Calculated properties

At the hybrid DFT (HSE06) level, monoclinic Pb2(SeO4)F2 (C2/c, monoclinic) shows a calculated least direct gap of 4.81 eV.
According to r2SCAN+rVV10, monoclinic vanadium(V) oxide (V2O5) (P2_1/m, monoclinic) has a calculated least direct gap of 2.10 eV. As measured, V2O5 (Pmmn) has a smallest direct gap of 2.3 eV (powder, diffuse reflectance).
At the hybrid DFT (HSE06) level, monoclinic Sc4N2S3 (C2/m, monoclinic) shows a calculated least direct gap of 2.41 eV.
At the hybrid DFT (HSE06) level, Lu2Be2O5 (C2/c) shows a calculated least direct gap of 6.02 eV and a density of 8.33 g/cm³.
According to hybrid DFT (HSE06), rhombohedral KY5Ag4O10 (R-3m, rhombohedral) has a calculated least direct gap of 4.46 eV.
According to r2SCAN+rVV10, monoclinic lanthanum oxycarbonate (La2O2(CO3)) (Cm, monoclinic) has a calculated least direct gap of 4.35 eV.
At the hybrid DFT (HSE06) level, rhombohedral lithium antimonate (LiSbO3) (R3c, rhombohedral) shows a calculated least direct gap of 3.98 eV and a density of 5.77 g/cm³.
At the DFT (r2SCAN) level, orthorhombic NaRuO3 (Cmcm, orthorhombic) shows a calculated least direct gap of 0.07 eV.
According to DFT (r2SCAN), trigonal Na2BaMnV2O8 (P-3, trigonal) has a calculated least direct gap of 2.10 eV.
According to hybrid DFT (HSE06), tetragonal Hg3Cl2 (I4/mmm, tetragonal) has a calculated least direct gap of 2.52 eV.
According to DFT (r2SCAN), monoclinic CsKFe2O4 (P2_1, monoclinic) has a calculated least direct gap of 2.83 eV.
According to r2SCAN+rVV10, trigonal ZIS (ZnIn2S4) (P-3m1, trigonal) has a calculated least direct gap of 1.42 eV. Experimentally, ZnIn2S4 (hexagonal, P63mc) has a band gap of 2.4 eV (powder, UV-vis diffuse reflectance).
At the hybrid DFT (HSE06) level, tetragonal NaLiTl2Se4 (I-4, tetragonal) shows a calculated least direct gap of 1.61 eV.
According to hybrid DFT (HSE06), triclinic Na5LiSi2O7 (P1, triclinic) has a calculated least direct gap of 5.04 eV.
According to hybrid DFT (HSE06), CuGa2I7 (P1) has a calculated least direct gap of 2.96 eV.
According to hybrid DFT (HSE06), rhombohedral manganese antimony telluride (MnSb2Te4) (R-3m, rhombohedral) has a calculated least direct gap of 0.76 eV.
At the hybrid DFT (HSE06) level, rhombohedral ScCrTe6 (R-3, rhombohedral) shows a calculated least direct gap of 0.96 eV.
According to hybrid DFT (HSE06), RbSrBi (P4/nmm) has a calculated least direct gap of 1.29 eV.
At the hybrid DFT (HSE06) level, tetragonal Hf(AsO4)Cl (P4/n, tetragonal) shows a calculated least direct gap of 6.16 eV.
According to DFT (r2SCAN), monoclinic KTlI2 (Cm, monoclinic) has a calculated least direct gap of 3.06 eV.
According to PBE0, rhombohedral RbTl4F5 (R3, rhombohedral) has a calculated least direct gap of 5.35 eV and a density of 5.50 g/cm³.
At the DFT (r2SCAN) level, cubic Pb2HfGeO6 (Fm-3m, cubic) shows a calculated least direct gap of 3.16 eV.
According to hybrid DFT (HSE06), tetragonal BaLa2Se4 (I-42d, tetragonal) has a calculated least direct gap of 2.62 eV.
According to hybrid DFT (HSE06), monoclinic HZO (HfZrO4) (P2_1, monoclinic) has a calculated least direct gap of 5.91 eV, a calculated band gap with spin-orbit coupling of 5.71 eV, a density of 8.24 g/cm³ and an energy above competing phases of 23 meV/atom.